## MgZn3O4 (Amm2), (010) surface, 7.9 Å film
PW91 results
remark: doubtful: the gap is so narrow that the bands may be crossed or inverted
computed energy gap: 0.1 eV
expt.: MgZn3O4 (alloy, P63mc): band gap = 3.83 eV (film, optical absorption)